Simulation summary

When CuZn2AlS4 [I-42m] is calculated with Boltzmann equation in r2SCAN, the proportion of κ_L due to wave-like phonon tunnelling at room temperature (Boltzmann equation, r2SCAN) is 1.31 %, the max-to-min anisotropy ratio of the phonon thermal conductivity at room temperature from r²SCAN BTE calculations is 1.01, the lowest directional κ_L at room temperature (r2SCAN, phonon BTE) is 12.13 W/mK, the ⟨Γ/ω⟩ (phonon BTE, r2SCAN, 300 K) is 2.39 % and the average lattice thermal conductivity at room temperature from the Boltzmann transport equation with r2SCAN is 12.18 W/mK.
When Na3YSi6O15 [C2/m] is calculated with Boltzmann equation in r2SCAN, the proportion of κ_L due to wave-like phonon tunnelling at room temperature (Boltzmann equation, r2SCAN) is 23.70 % and the ⟨Γ/ω⟩ (phonon BTE, r2SCAN, 300 K) is 2.82 %.
We ran Boltzmann equation in r2SCAN+rVV10 on K2MgSnTe4 [I-42m] and found that its proportion of κ_L due to wave-like phonon tunnelling at room temperature (Boltzmann equation, r2SCAN) is 4.72 %, its max-to-min anisotropy ratio of the phonon thermal conductivity at room temperature from r²SCAN BTE calculations is 2.22, its lowest directional κ_L at room temperature (r2SCAN, phonon BTE) is 0.90 W/mK, its ⟨Γ/ω⟩ (phonon BTE, r2SCAN, 300 K) is 2.30 % and its average lattice thermal conductivity at room temperature from the Boltzmann transport equation with r2SCAN is 1.27 W/mK.
When tetradymite-type Sb2Te2Se is calculated with Boltzmann equation in r2SCAN+rVV10, the proportion of κ_L due to wave-like phonon tunnelling at room temperature (Boltzmann equation, r2SCAN) is 8.46 %, the max-to-min anisotropy ratio of the phonon thermal conductivity at room temperature from r²SCAN BTE calculations is 3.73, the lowest directional κ_L at room temperature (r2SCAN, phonon BTE) is 0.68 W/mK, the ⟨Γ/ω⟩ (phonon BTE, r2SCAN, 300 K) is 3.38 % and the average lattice thermal conductivity at room temperature from the Boltzmann transport equation with r2SCAN is 1.92 W/mK.
We ran Boltzmann equation in r2SCAN+rVV10 on ordered Mg0.5Zn0.5Te [Pmn21] and found that its proportion of κ_L due to wave-like phonon tunnelling at room temperature (Boltzmann equation, r2SCAN) is 1.00 %, its max-to-min anisotropy ratio of the phonon thermal conductivity at room temperature from r²SCAN BTE calculations is 1.15, its lowest directional κ_L at room temperature (r2SCAN, phonon BTE) is 10.35 W/mK, its ⟨Γ/ω⟩ (phonon BTE, r2SCAN, 300 K) is 1.00 % and its mean phonon thermal conductivity κ_ph at room temperature calculated using r2SCAN with van der Waals corrections is 11.0 W/mK.
When disodium hexatitanate [C2/m] is calculated with Boltzmann equation in r2SCAN, the proportion of κ_L due to wave-like phonon tunnelling at room temperature (Boltzmann equation, r2SCAN) is 41.02 %, the max-to-min anisotropy ratio of the phonon thermal conductivity at room temperature from r²SCAN BTE calculations is 2.03, the lowest directional κ_L at room temperature (r2SCAN, phonon BTE) is 1.25 W/mK, the ⟨Γ/ω⟩ (phonon BTE, r2SCAN, 300 K) is 7.45 % and the directionally averaged lattice contribution to the thermal conductivity at room temperature (DFT, r2SCAN) is 2.04 W/mK.
When Hg2Ge2Sb3P [C2] is calculated with Boltzmann equation in r2SCAN+rVV10, the proportion of κ_L due to wave-like phonon tunnelling at room temperature (Boltzmann equation, r2SCAN) is 8.42 % and the r2SCAN+vdW average phonon linewidth-to-frequency ratio at room temperature is 3.7 %.
When TiSi2O6 [P42/mnm] is calculated with Boltzmann equation in r2SCAN, the proportion of κ_L due to wave-like phonon tunnelling at room temperature (Boltzmann equation, r2SCAN) is 6.23 %, the max-to-min anisotropy ratio of the phonon thermal conductivity at room temperature from r²SCAN BTE calculations is 1.20, the minimum over directions of the r2SCAN lattice thermal conductivity (LTC) at room temperature is 14.1 W/mK, the ⟨Γ/ω⟩ (phonon BTE, r2SCAN, 300 K) is 1.72 % and the average lattice thermal conductivity at room temperature from the Boltzmann transport equation with r2SCAN is 14.97 W/mK.
We ran Boltzmann equation in r2SCAN on gamma-manganese monoselenide and found that its proportion of κ_L due to wave-like phonon tunnelling at room temperature (Boltzmann equation, r2SCAN) is 0.67 % and its ⟨Γ/ω⟩ (phonon BTE, r2SCAN, 300 K) is 1.62 %.
When Ba4Hf3O10 [I4/mmm] is calculated with Boltzmann equation in r2SCAN, the proportion of κ_L due to wave-like phonon tunnelling at room temperature (Boltzmann equation, r2SCAN) is 10.92 %, the maximum-to-minimum directional phonon thermal conductivity ratio at room temperature from the r²SCAN functional is 1.89, the minimum over directions of the r2SCAN lattice thermal conductivity (LTC) at room temperature is 2.83 W/mK, the mean relative phonon linewidth at room temperature (r2SCAN) is 2.6 % and the average lattice thermal conductivity at room temperature from the Boltzmann transport equation with r2SCAN is 4.51 W/mK.
When Mg2GeSe4 [Pnma] is calculated with Boltzmann equation in r2SCAN, the proportion of κ_L due to wave-like phonon tunnelling at room temperature (Boltzmann equation, r2SCAN) is 8.75 %, the max-to-min anisotropy ratio of the phonon thermal conductivity at room temperature from r²SCAN BTE calculations is 1.97, the lowest directional κ_L at room temperature (r2SCAN, phonon BTE) is 1.90 W/mK, the ⟨Γ/ω⟩ (phonon BTE, r2SCAN, 300 K) is 2.42 % and the average lattice thermal conductivity at room temperature from the Boltzmann transport equation with r2SCAN is 2.75 W/mK.
We ran Boltzmann equation in r2SCAN on Ti3Sn7O20 [Cmmm] and found that its proportion of κ_L due to wave-like phonon tunnelling at room temperature (Boltzmann equation, r2SCAN) is 5.13 %, its max-to-min anisotropy ratio of the phonon thermal conductivity at room temperature from r²SCAN BTE calculations is 1.28, its lowest directional κ_L at room temperature (r2SCAN, phonon BTE) is 14.60 W/mK, its mean relative phonon linewidth at room temperature (r2SCAN) is 1.5 % and its average lattice thermal conductivity at room temperature from the Boltzmann transport equation with r2SCAN is 16.27 W/mK.
When CdSiSb2 [I-42d] is calculated with Boltzmann equation in r2SCAN+rVV10, the proportion of κ_L due to wave-like phonon tunnelling at room temperature (Boltzmann equation, r2SCAN) is 1.72 %, the max-to-min anisotropy ratio of the phonon thermal conductivity at room temperature from r²SCAN BTE calculations is 1.09, the lowest directional κ_L at room temperature (r2SCAN, phonon BTE) is 5.45 W/mK, the ⟨Γ/ω⟩ (phonon BTE, r2SCAN, 300 K) is 1.01 %, the average lattice thermal conductivity at room temperature from the Boltzmann transport equation with r2SCAN is 5.79 W/mK and the direction-averaged lattice thermal conductivity κ_L for 20 nm grains at room temperature from dispersion-corrected r2SCAN is 1.51 W/mK.
When AgIn2PSe2 [I-4m2] is calculated with Boltzmann equation in r2SCAN+rVV10, the proportion of κ_L due to wave-like phonon tunnelling at room temperature (Boltzmann equation, r2SCAN) is 8.41 %, the max-to-min anisotropy ratio of the phonon thermal conductivity at room temperature from r²SCAN BTE calculations is 2.71, the lowest directional κ_L at room temperature (r2SCAN, phonon BTE) is 0.57 W/mK, the ⟨Γ/ω⟩ (phonon BTE, r2SCAN, 300 K) is 4.87 % and the mean phonon thermal conductivity κ_ph at room temperature calculated using r2SCAN with van der Waals corrections is 1.2 W/mK.
When Mg2Zr5O12 [P-1] is calculated with Boltzmann equation in r2SCAN, the proportion of κ_L due to wave-like phonon tunnelling at room temperature (Boltzmann equation, r2SCAN) is 34.50 %, the max-to-min anisotropy ratio of the phonon thermal conductivity at room temperature from r²SCAN BTE calculations is 1.23, the lowest directional κ_L at room temperature (r2SCAN, phonon BTE) is 2.36 W/mK, the ⟨Γ/ω⟩ (phonon BTE, r2SCAN, 300 K) is 3.93 % and the directionally averaged lattice contribution to the thermal conductivity at room temperature (DFT, r2SCAN) is 2.63 W/mK.
When Sc2SnTe4 [C2/m] is calculated with Boltzmann equation in r2SCAN, the proportion of κ_L due to wave-like phonon tunnelling at room temperature (Boltzmann equation, r2SCAN) is 11.43 %, the max-to-min anisotropy ratio of the phonon thermal conductivity at room temperature from r²SCAN BTE calculations is 1.65, the lowest directional κ_L at room temperature (r2SCAN, phonon BTE) is 0.85 W/mK, the ⟨Γ/ω⟩ (phonon BTE, r2SCAN, 300 K) is 3.69 % and the directionally averaged lattice contribution to the thermal conductivity at room temperature (DFT, r2SCAN) is 1.09 W/mK.
We ran Boltzmann equation in r2SCAN+rVV10 on BeCdSn2As4 [I-42m] and found that its proportion of κ_L due to wave-like phonon tunnelling at room temperature (Boltzmann equation, r2SCAN) is 0.51 %, its r2SCAN+rVV10 anisotropy ratio (max/min) of the lattice thermal conductivity at room temperature is 1.29, its vdW-corrected r2SCAN phonon thermal conductivity κ_ph in the direction of poorest heat conduction at room temperature is 11.64 W/mK, its r2SCAN+vdW average phonon linewidth-to-frequency ratio at room temperature is 0.5 % and its average lattice thermal conductivity at room temperature from the Boltzmann transport equation with r2SCAN is 13.86 W/mK.
When lithium metathiogermanate [Cmc21] is calculated with Boltzmann equation in r2SCAN, the proportion of κ_L due to wave-like phonon tunnelling at room temperature (Boltzmann equation, r2SCAN) is 2.77 %, the max-to-min anisotropy ratio of the phonon thermal conductivity at room temperature from r²SCAN BTE calculations is 1.47, the lowest directional κ_L at room temperature (r2SCAN, phonon BTE) is 5.32 W/mK, the ⟨Γ/ω⟩ (phonon BTE, r2SCAN, 300 K) is 1.46 % and the average lattice thermal conductivity at room temperature from the Boltzmann transport equation with r2SCAN is 6.44 W/mK.
We ran Boltzmann equation in r2SCAN on Tl2TiO3 [Pnma] and found that its proportion of κ_L due to wave-like phonon tunnelling at room temperature (Boltzmann equation, r2SCAN) is 24.24 %, its max-to-min anisotropy ratio of the phonon thermal conductivity at room temperature from r²SCAN BTE calculations is 1.83, its lowest directional κ_L at room temperature (r2SCAN, phonon BTE) is 0.82 W/mK, its ⟨Γ/ω⟩ (phonon BTE, r2SCAN, 300 K) is 6.13 % and its directionally averaged lattice contribution to the thermal conductivity at room temperature (DFT, r2SCAN) is 1.04 W/mK.
When gamma-YPS is calculated with Boltzmann equation in r2SCAN, the proportion of κ_L due to wave-like phonon tunnelling at room temperature (Boltzmann equation, r2SCAN) is 6.47 %, the max-to-min anisotropy ratio of the phonon thermal conductivity at room temperature from r²SCAN BTE calculations is 1.23, the lowest directional κ_L at room temperature (r2SCAN, phonon BTE) is 5.33 W/mK, the mean relative phonon linewidth at room temperature (r2SCAN) is 1.8 % and the directionally averaged lattice contribution to the thermal conductivity at room temperature (DFT, r2SCAN) is 5.87 W/mK. As measured, Y2Si2O7 (C2/m) has a thermal conductivity of 5.4 W/(m K) (295 K).
We ran Boltzmann equation in r2SCAN on PtSnSe [P213] and found that its proportion of κ_L due to wave-like phonon tunnelling at room temperature (Boltzmann equation, r2SCAN) is 0.86 %, its max-to-min anisotropy ratio of the phonon thermal conductivity at room temperature from r²SCAN BTE calculations is 1.00, its lowest directional κ_L at room temperature (r2SCAN, phonon BTE) is 10.08 W/mK, its mean relative phonon linewidth at room temperature (r2SCAN) is 0.4 % and its directionally averaged lattice contribution to the thermal conductivity at room temperature (DFT, r2SCAN) is 10.08 W/mK.
When Al2AsP [P-4m2] is calculated with Boltzmann equation in r2SCAN+rVV10, the proportion of κ_L due to wave-like phonon tunnelling at room temperature (Boltzmann equation, r2SCAN) is 0.00 %, the max-to-min anisotropy ratio of the phonon thermal conductivity at room temperature from r²SCAN BTE calculations is 1.27, the lowest directional κ_L at room temperature (r2SCAN, phonon BTE) is 54.48 W/mK, the ⟨Γ/ω⟩ (phonon BTE, r2SCAN, 300 K) is 0.40 % and the mean phonon thermal conductivity κ_ph at room temperature calculated using r2SCAN with van der Waals corrections is 64.23 W/mK.
When zincblende zinc telluride is calculated with Boltzmann equation in r2SCAN+rVV10, the proportion of κ_L due to wave-like phonon tunnelling at room temperature (Boltzmann equation, r2SCAN) is 0.72 %, the max-to-min anisotropy ratio of the phonon thermal conductivity at room temperature from r²SCAN BTE calculations is 1.00, the lowest directional κ_L at room temperature (r2SCAN, phonon BTE) is 20.38 W/mK, the ⟨Γ/ω⟩ (phonon BTE, r2SCAN, 300 K) is 1.07 % and the average lattice thermal conductivity at room temperature from the Boltzmann transport equation with r2SCAN is 20.38 W/mK. In the lab, it shows a thermal conductivity of 0.18 W/(cm K) (300 K, lattice part).
When BZT (barium zinc tantalum oxide) is calculated with Boltzmann equation in r2SCAN, the proportion of κ_L due to wave-like phonon tunnelling at room temperature (Boltzmann equation, r2SCAN) is 9.97 %, the max-to-min anisotropy ratio of the phonon thermal conductivity at room temperature from r²SCAN BTE calculations is 1.21, the lowest directional κ_L at room temperature (r2SCAN, phonon BTE) is 4.16 W/mK, the ⟨Γ/ω⟩ (phonon BTE, r2SCAN, 300 K) is 1.91 % and the directionally averaged lattice contribution to the thermal conductivity at room temperature (DFT, r2SCAN) is 4.74 W/mK. In experiments on Ba3ZnTa2O9 (P-3m1), the thermal conductivity is 3.9 W/(m K) (complex perovskite, ceramic).